First-principles data

We ran DFT-PBEsol on Mg3Cd3Se4Te2 (space group P3m1) and found that its Debye temperature from elastic wave velocities is 189.9 K. We ran DFT-PBEsol on SnSi2O6 (space group C2) and found that its atomic volume is 14 Å3/atom. When Pb2SO (space group Pmma) is calculated with WC, the lowest optical-branch frequency at the BZ center (negative for an imaginary mode) is -130.9 cm⁻¹. We ran DFT-PBEsol on AuSi2 (space group Pbca) (strained +3% in shear between [100] and [001]) and found that its E_strained − E_unstrained is 2.461 meV per atom and its shear stress component is 1.524 GPa. We ran vdW-DF3-opt2 on zirconium monotelluride (space group F-43m) and found that its calculated bandgap is 0.0 eV. When cadmium indium sulfide (space group R3m) is calculated with r2SCAN+D3(BJ), the mass density is 4.613 g/cc, the average nearest-neighbor distance is 2.511 Å, the cell parameter a is 4.004 Å, the unit-cell edge length c is 36.58 Å and the avg. NN distance at the Cd site (4 neighbors) is 2.517 Å. Measurements on CdIn2S4 (spinel, Fd-3m) find a density of 4.93 g/cm³. When Cs2LaRuO6 (space group Fm-3m) is calculated with WC, the ΔHf is -1.8 eV atom⁻¹. When W2TiS2Se2Te2 (space group P3m1) is calculated with PBEsol+DMFT, the largest screened d-shell local moment in the paramagnetic phase is 0.368 Bohr magnetons, the largest instantaneous d-shell magnetic moment is 1.674 Bohr magnetons and the quasiparticle mass enhancement factor m*/mb is 1.217. When Ti2Pd3Au4 (space group C2/m) is calculated with PET-MAD-S 1.6 (machine-learned potential), the isotropic shear modulus μ (Hill approximation) is 53.07 GPa, the Young's modulus (Voigt–Reuss–Hill average) is 142.5 GPa, the νH is 0.342, the isotropic aggregate VP is 3.992 km/s, the speed of sound (shear waves, polycrystal) is 1.956 km/s and the Debye temperature from elastic wave velocities is 259.5 K. When VCo3 (space group Pm-3m) (+1.6% (001) biaxial strain) is calculated with MS2, the N(E) within ~0.2 eV of EF is 0.538 states/eV per atom and the mean magnitude of the group velocity on the Fermi surface is 3.144 10⁵ m/s. We ran DFT-PBEsol on strontium orthostannate (space group P4_2/ncm) (+3.6% equibiaxial strain in (001), other strain components zero) and found that its electron effective mass m* is 0.39 mₑ. When Eu2H3I (space group P-3m1) is calculated with SevenNet-l3i5 (machine-learned potential), the elastic modulus C44 is 19.36 GPa, the νH is 0.291, the isotropic aggregate VP is 3.210 km/s, the speed of sound (shear waves, polycrystal) is 1.741 km/s and the Debye temperature from elastic wave velocities is 217.5 K. We ran AM05 on RbCl2 (space group I4/mmm) (+3% (110) biaxial strain) (remark: doubtful) and found that its orientationally averaged effective hole mass (harmonic average) is 2.609 mₑ. When Ta4RhNi (space group I422) is calculated with SOGGA11, the atomic volume is 17 Å3/atom. When Ta2MoS4Se2 (space group P-6m2) (-3% biaxial strain in the (0001) plane) is calculated with DFT (LDA), the N(E) within ~0.2 eV of EF is 0.558 states/eV per atom, the E_strained − E_unstrained is 29.26 meV per atom and the ⟨σ∥⟩ (tension positive) is -8.524 GPa. We ran BEEF-vdW on Hf2RePt (space group P4/mmm) and found that its ΔHf is -0.8 eV atom⁻¹. When sulfur (space group C2/c) (-0.75% (100) biaxial strain) is calculated with rev-vdW-DF2, the atomic volume is 25 Å3/atom. Measurements on unstrained S (Fddd) find a volume of 25.76 Å³/atom (298 K, diffraction). We ran PET-MAD-S 1.6 (machine-learned potential) on NaSnF2Br (space group P2_1/m) and found that its ΔHf is -2.2 eV atom⁻¹. We ran r2SCAN+D3(BJ) on FeO4 (space group I-42m) and found that its atomic volume is 13 Å3/atom. When Cs2NaSbO4 (space group I-4) is calculated with DFT-HSE06, the atomic volume is 22 Å3/atom. We ran r2SCAN+rVV10 on TiSn2S6 (space group P-31m) and found that its ΔHf is -0.8 eV atom⁻¹. We ran vdW-DF3-opt2 on Ti2C (space group P-3m1) and found that its N(E) within ~0.2 eV of EF is 0.786 states/eV per atom and its mean magnitude of the group velocity on the Fermi surface is 2.442 10⁵ m/s. We ran DFT-PBEsol on Cd2Al2SiGeO8F2 (space group C2) (uniaxially strained by -1.6% along [010]) and found that its atomic volume is 11 Å3/atom. When Pd8AuGe2 (space group C2/m) (-1.5% (001) biaxial strain) is calculated with DFT-r2SCAN, the calculated bandgap is 0.0 eV. When MgLa2PbO6 (space group R-3) is calculated with DFT-PBEsol, the median optical excitation energy is 7.332 eV. When C6H11AuCl2S3 (space group P212121) (+2% uniaxial strain along [001]) is calculated with PET-OMat-S+D3(BJ) (machine-learned potential), the atomic volume is 12 Å3/atom. Experimentally, unstrained C6H11AuCl2S3 (P212121) has a volume of 12.50 Å³/atom (173 K, diffraction). We ran DFT-PBEsol on Co6HfTaTiSi6 (space group Fmm2) (at 5 gigapascals) and found that its atomic volume is 12 Å3/atom. When tin diselenide (space group Fd-3m) is calculated with DFT-r2SCAN, the mass density is 5.622 g/cc, the average nearest-neighbor distance is 2.722 Å, the cell parameter a is 10.94 Å and the avg. NN distance at the Se site (3 neighbors) is 2.722 Å. When SnSe2 (trigonal, P-3m1) is measured, the density is 6.01 g/cm³. When Ag2ZnI4 (space group Aem2) is calculated with PET-MAD-S 1.6 (machine-learned potential), the lowest optical-branch frequency at the BZ center (negative for an imaginary mode) is 17.33 cm⁻¹. When Ca2CeIr (space group Cmcm) is calculated with SevenNet-0 (machine-learned potential), the atomic volume is 31 Å3/atom. When Ti3MoGe2 (space group P-3m1) is calculated with revTPSS (remark: doubtful: it includes the strain energy of another functional's geometry), the ΔHf is -0.6 eV atom⁻¹. We ran SevenNet-l3i5 (machine-learned potential) on Ta5Sb (space group Cmmm) (remark: doubtful: it relaxed to a cell whose proportions differ from the given one's by over 8%) and found that its ΔHf is 0.0 eV atom⁻¹.